Relaxed structures from a DFT study of Co on Ge's site in GeSi (F-43m); ordered model, neutral

They can include metastable forms, forms that only their symmetry keeps from distorting, and reference structures, such as a clean host or a free molecule. Many lattices were held, and may come from another functional.

A supercell with the defect (1 Co, 31 Ge and 32 Si atoms, net moment 1 μB), relaxed in r2SCAN:
64
Lattice="0 11.1066 0 -11.1066 0 0 0 0 11.1066" pbc="T T T"
Ge -5.553 0.001 0
Co 0 0.002 0
Ge -8.354 2.754 0.003
Ge -5.553 5.555 0
Ge 0 5.555 0
Ge -2.753 8.355 0.003
Si -9.806 1.302 1.302
Si -1.301 9.808 1.302
Si -4.16 1.388 1.387
Si -6.95 4.158 1.389
Si -1.387 4.161 1.387
Si -9.72 6.948 1.387
Si -4.157 6.951 1.389
Si -6.947 9.721 1.387
Ge -8.353 0.003 2.754
Ge -2.754 -0.001 2.754
Ge -11.105 2.754 2.754
Ge -5.554 2.776 2.775
Ge -8.332 5.554 2.775
Ge -2.775 5.555 2.775
Ge -5.553 8.333 2.775
Ge -0.003 8.355 2.753
Si -6.95 1.39 4.157
Si -1.387 1.388 4.16
Si -9.718 4.158 4.157
Si -4.164 4.166 4.165
Si -6.942 6.943 4.165
Si -1.389 6.951 4.157
Si -9.72 9.721 4.16
Si -4.157 9.719 4.157
Ge -5.553 0.001 5.554
Ge 0 0.001 5.554
Ge -8.332 2.776 5.553
Ge -2.775 2.776 5.554
Ge -5.553 5.554 5.554
Ge 0 5.555 5.554
Ge -8.332 8.333 5.554
Ge -2.775 8.333 5.553
Si -9.72 1.388 6.947
Si -6.942 4.165 6.943
Si -4.165 6.943 6.943
Si -1.387 9.721 6.947
Si -4.157 1.39 6.95
Si -1.389 4.158 6.95
Si -9.718 6.951 6.95
Si -6.95 9.719 6.95
Ge -5.553 2.776 8.332
Ge -8.332 5.555 8.332
Ge -2.775 5.554 8.332
Ge -5.554 8.333 8.332
Ge -8.354 -0.001 8.354
Ge -2.753 0.003 8.353
Ge -0.002 2.755 8.353
Ge -11.104 8.355 8.354
Si -6.947 1.388 9.72
Si -9.72 4.161 9.72
Si -4.157 4.158 9.718
Si -1.387 6.948 9.72
Si -6.95 6.951 9.718
Si -4.16 9.721 9.72
Si -1.301 1.302 9.806
Si -9.806 9.807 9.806
Ge -2.753 2.754 11.105
Ge -8.354 8.355 11.105

A supercell with the defect (1 Co, 107 Ge and 108 Si atoms, net moment 1 μB), relaxed in r2SCAN:
216
Lattice="0 16.6599 0 -16.6599 0 0 0 0 16.6599" pbc="T T T"
Ge -5.547 -0.001 0.001
Ge -2.729 2.73 0.003
Ge -8.329 2.776 -0.001
Ge -5.537 5.538 0.003
Ge -13.884 8.331 -0.001
Ge -8.331 8.329 0.002
Ge -2.774 8.331 0
Ge -11.122 11.123 0.003
Ge -5.553 11.107 0.003
Ge -0.001 11.113 0.001
Ge -13.93 13.931 0.003
Ge -8.329 13.886 0
Ge -2.769 13.891 0.026
Co -0.027 16.633 0.027
Si -15.357 1.303 1.236
Si -1.323 15.337 1.323
Si -9.719 1.386 1.386
Si -4.15 1.377 1.392
Si -12.501 4.159 1.383
Si -6.938 4.16 1.388
Si -1.386 4.16 1.386
Si -15.274 6.941 1.386
Si -9.722 6.938 1.386
Si -4.162 6.94 1.388
Si -12.5 9.722 1.388
Si -6.943 9.717 1.388
Si -1.389 9.721 1.389
Si -15.283 12.51 1.392
Si -9.72 12.498 1.388
Si -4.166 12.493 1.393
Si -12.5 15.274 1.386
Si -6.939 15.271 1.389
Ge -0.003 2.73 2.729
Ge -13.929 16.657 2.729
Ge -8.329 0 2.774
Ge -11.113 2.774 2.77
Ge -5.547 2.772 2.773
Ge -13.886 5.547 2.77
Ge -8.33 5.551 2.774
Ge -2.775 5.551 2.775
Ge -11.109 8.33 2.774
Ge -5.554 8.328 2.776
Ge 0 8.331 2.774
Ge -13.889 11.114 2.773
Ge -8.332 11.106 2.776
Ge -2.779 11.105 2.779
Ge -11.109 13.884 2.775
Ge -5.555 13.881 2.779
Ge -0.026 13.891 2.769
Ge -2.769 16.634 2.769
Si -12.521 1.387 4.138
Si -1.392 1.377 4.15
Si -15.273 4.139 4.138
Si -15.283 15.268 4.15
Si -6.938 1.385 4.163
Si -9.721 4.162 4.162
Si -4.163 4.161 4.163
Si -12.498 6.939 4.162
Si -6.943 6.939 4.164
Si -1.388 6.94 4.162
Si -15.275 9.722 4.163
Si -9.721 9.717 4.164
Si -4.166 9.715 4.166
Si -12.499 12.497 4.163
Si -6.945 12.494 4.166
Si -1.393 12.493 4.166
Si -9.72 15.272 4.162
Si -4.167 15.267 4.167
Ge -0.001 -0.001 5.547
Ge -13.888 2.772 5.546
Ge -8.329 2.774 5.549
Ge -2.773 2.772 5.547
Ge -0.003 5.538 5.537
Ge -13.886 8.331 5.549
Ge -13.889 13.887 5.547
Ge -11.122 16.657 5.537
Ge -11.108 5.552 5.55
Ge -5.552 5.551 5.552
Ge -8.33 8.33 5.552
Ge -2.776 8.328 5.554
Ge -11.109 11.108 5.552
Ge -5.554 11.106 5.554
Ge -0.003 11.107 5.553
Ge -8.332 13.884 5.554
Ge -2.779 13.881 5.555
Ge -5.553 16.657 5.553
Si -15.275 1.385 6.939
Si -9.724 1.389 6.934
Si -4.163 1.385 6.938
Si -12.497 4.163 6.937
Si -6.941 4.163 6.941
Si -1.388 4.16 6.938
Si -15.271 6.936 6.934
Si -9.719 6.941 6.941
Si -4.164 6.939 6.943
Si -12.497 9.719 6.941
Si -6.942 9.718 6.942
Si -1.388 9.716 6.943
Si -15.275 12.497 6.938
Si -9.721 12.496 6.943
Si -4.166 12.494 6.945
Si -12.5 15.272 6.938
Si -6.943 15.272 6.943
Si -1.389 15.271 6.939
Ge -13.884 0.001 8.329
Ge -2.774 0 8.329
Ge -11.107 2.776 8.326
Ge -5.549 2.774 8.329
Ge 0.001 2.776 8.329
Ge -13.884 5.553 8.326
Ge -8.329 5.553 8.329
Ge -2.774 5.551 8.33
Ge -11.107 8.331 8.329
Ge -5.552 8.33 8.33
Ge -0.002 8.329 8.331
Ge -13.885 11.11 8.329
Ge -8.33 11.107 8.33
Ge -2.776 11.106 8.332
Ge -11.109 13.886 8.33
Ge -5.554 13.884 8.332
Ge 0 13.886 8.329
Ge -8.331 16.657 8.331
Si -12.495 1.389 9.717
Si -6.934 1.389 9.724
Si -1.386 1.386 9.719
Si -15.271 4.165 9.717
Si -9.717 4.164 9.717
Si -4.162 4.162 9.721
Si -12.495 6.943 9.717
Si -6.941 6.941 9.719
Si -1.386 6.938 9.722
Si -15.271 9.726 9.724
Si -9.719 9.719 9.719
Si -4.164 9.717 9.721
Si -12.498 12.498 9.721
Si -6.943 12.496 9.721
Si -1.388 12.498 9.72
Si -15.274 15.274 9.719
Si -9.722 15.274 9.722
Si -4.162 15.272 9.72
Ge -16.656 0.004 11.111
Ge -11.109 0.003 11.109
Ge -13.88 2.78 11.102
Ge -8.326 2.776 11.107
Ge -2.77 2.774 11.113
Ge -16.657 5.55 11.11
Ge -11.105 5.555 11.105
Ge -5.55 5.552 11.108
Ge -13.884 8.334 11.107
Ge -8.329 8.331 11.107
Ge -2.774 8.33 11.109
Ge -11.108 11.11 11.108
Ge -5.552 11.108 11.109
Ge -0.003 11.123 11.122
Ge -13.886 13.89 11.112
Ge -8.33 13.886 11.109
Ge -2.775 13.885 11.109
Ge -5.537 16.657 11.122
Si -15.264 1.396 12.494
Si -9.717 1.389 12.495
Si -4.138 1.387 12.521
Si -12.493 4.166 12.493
Si -6.937 4.163 12.497
Si -1.383 4.159 12.501
Si -15.271 6.943 12.495
Si -9.717 6.943 12.495
Si -4.162 6.939 12.498
Si -12.497 9.723 12.497
Si -6.941 9.719 12.497
Si -1.388 9.722 12.5
Si -15.272 12.522 12.521
Si -9.721 12.498 12.498
Si -4.162 12.497 12.499
Si -12.501 15.277 12.501
Si -6.938 15.272 12.5
Si -1.386 15.274 12.5
Ge -13.895 0.004 13.895
Ge -8.329 0.001 13.884
Ge -16.656 2.764 13.896
Ge -11.102 2.78 13.88
Ge -5.546 2.772 13.888
Ge -2.77 5.547 13.886
Ge -13.88 5.558 13.88
Ge -8.326 5.553 13.884
Ge -11.107 8.334 13.884
Ge -5.549 8.331 13.886
Ge 0.001 8.331 13.884
Ge -13.888 11.114 13.888
Ge -8.329 11.11 13.885
Ge -2.773 11.114 13.889
Ge -11.112 13.89 13.886
Ge -5.546 13.887 13.889
Ge -0.003 13.931 13.929
Ge -2.729 16.657 13.929
Si -12.494 1.396 15.264
Si -6.939 1.385 15.275
Si -4.138 4.139 15.273
Si -15.264 4.166 15.264
Si -9.717 4.165 15.271
Si -12.495 6.943 15.271
Si -6.934 6.936 15.271
Si -1.386 6.941 15.274
Si -15.275 9.721 15.275
Si -9.724 9.726 15.271
Si -4.163 9.722 15.275
Si -12.521 12.522 15.272
Si -6.938 12.497 15.275
Si -1.392 12.51 15.283
Si -9.719 15.274 15.274
Si -4.15 15.268 15.283
Si -1.236 1.303 15.357
Si -15.357 15.425 15.357
Ge -11.111 0.004 16.656
Ge -13.896 2.764 16.656
Ge -16.656 5.548 16.656
Ge -11.11 5.55 16.657

A supercell with the defect (1 Co, 31 Ge and 32 Si atoms, net moment 1 μB), relaxed in HSE06 with r2SCAN's correction to the forces for the k-mesh:
64
Lattice="0 11.0927 0 -11.0927 0 0 0 0 11.0927" pbc="T T T"
Ge -2.762 2.759 0.002
Ge -0.001 5.548 0.001
Ge -8.333 8.331 0.002
Ge -2.758 8.335 0.013
Ge -5.545 11.091 0.001
Si -1.332 9.762 1.332
Si -9.736 1.356 1.354
Si -4.157 1.379 1.391
Si -6.934 4.159 1.39
Si -1.388 4.155 1.388
Si -9.714 6.936 1.391
Si -4.158 6.935 1.39
Si -6.938 9.705 1.388
Ge -5.546 2.771 2.77
Ge -0.002 2.76 2.762
Ge -8.322 5.547 2.77
Ge -2.772 5.546 2.772
Ge -5.546 8.32 2.772
Ge -0.013 8.335 2.758
Ge -8.333 11.09 2.762
Ge -2.758 11.08 2.758
Si -6.938 1.387 4.157
Si -1.391 1.379 4.157
Si -9.706 4.155 4.157
Si -4.162 4.156 4.162
Si -6.936 6.931 4.162
Si -1.39 6.935 4.158
Si -9.714 9.702 4.157
Si -4.158 9.703 4.158
Ge -5.545 0.003 5.545
Ge -8.32 2.772 5.544
Ge -2.77 2.771 5.546
Ge -11.09 5.548 5.545
Ge -5.546 5.547 5.546
Ge -8.321 8.323 5.546
Ge -2.772 8.32 5.547
Ge -0.001 11.091 5.545
Si -9.709 1.384 6.934
Si -4.157 1.387 6.938
Si -6.935 4.157 6.935
Si -1.39 4.159 6.933
Si -9.706 6.936 6.938
Si -4.162 6.931 6.936
Si -6.934 9.703 6.934
Si -1.388 9.705 6.938
Ge -8.326 0.003 8.325
Ge -11.09 2.767 8.325
Ge -5.544 2.772 8.321
Ge -8.32 5.548 8.321
Ge -2.77 5.547 8.322
Ge -5.546 8.323 8.321
Ge -0.002 8.331 8.333
Ge -2.762 11.09 8.333
Si -6.934 1.384 9.709
Si -1.354 1.356 9.736
Si -9.709 4.159 9.709
Si -4.156 4.155 9.706
Si -6.938 6.936 9.706
Si -1.391 6.936 9.714
Si -9.737 9.739 9.736
Si -4.157 9.702 9.714
Co -11.08 0.013 11.08
Ge -8.326 2.767 11.09
Ge -5.545 5.548 11.09

A supercell with the defect (1 Co, 31 Ge and 32 Si atoms, net moment 1 μB), relaxed in PBEsol with r2SCAN's correction to the forces for the k-mesh:
64
Lattice="0 11.1205 0 -11.1205 0 0 0 0 11.1205" pbc="T T T"
Ge -8.377 2.744 0.011
Ge -5.559 5.561 0.002
Co -0.007 11.114 0.007
Si -9.85 1.271 1.289
Si -1.285 9.837 1.285
Si -4.165 1.393 1.384
Si -6.963 4.157 1.39
Si -1.387 4.162 1.387
Si -9.727 6.956 1.384
Si -4.156 6.964 1.387
Si -6.958 9.733 1.387
Ge -2.748 0.009 2.748
Ge -11.113 8.373 2.747
Ge -8.364 0.01 2.753
Ge -11.11 2.757 2.753
Ge -5.56 2.78 2.779
Ge -8.34 5.561 2.779
Ge -2.775 5.564 2.775
Ge -5.556 8.345 2.775
Si -6.959 1.392 4.165
Si -1.384 1.393 4.165
Si -9.729 4.162 4.165
Si -4.168 4.173 4.168
Si -6.948 6.953 4.168
Si -1.387 6.964 4.156
Si -9.727 9.737 4.165
Si -4.157 9.733 4.157
Ge -11.119 0.002 5.56
Ge -8.344 2.777 5.564
Ge -2.779 2.78 5.56
Ge -5.56 5.561 5.56
Ge -0.002 5.561 5.559
Ge -8.34 8.341 5.56
Ge -2.775 8.345 5.556
Ge -5.559 11.118 5.559
Si -4.168 6.953 6.948
Si -9.735 1.385 6.964
Si -4.165 1.392 6.959
Si -6.952 4.169 6.952
Si -1.39 4.157 6.963
Si -9.729 6.956 6.959
Si -6.964 9.73 6.963
Si -1.387 9.733 6.958
Ge -5.564 2.776 8.344
Ge -8.344 5.556 8.344
Ge -2.779 5.561 8.34
Ge -5.56 8.342 8.34
Ge -2.753 0.01 8.364
Ge -0.011 2.744 8.376
Ge -11.11 8.368 8.364
Ge -8.377 11.109 8.377
Si -6.964 1.385 9.736
Si -9.735 4.156 9.736
Si -4.165 4.162 9.729
Si -6.959 6.956 9.729
Si -1.384 6.956 9.727
Si -4.165 9.737 9.727
Si -1.289 1.271 9.85
Si -9.85 9.832 9.85
Ge -5.56 0.002 11.119
Ge -2.753 2.757 11.111
Ge -11.119 5.561 11.119
Ge -8.364 8.368 11.11
Ge -2.747 8.373 11.113
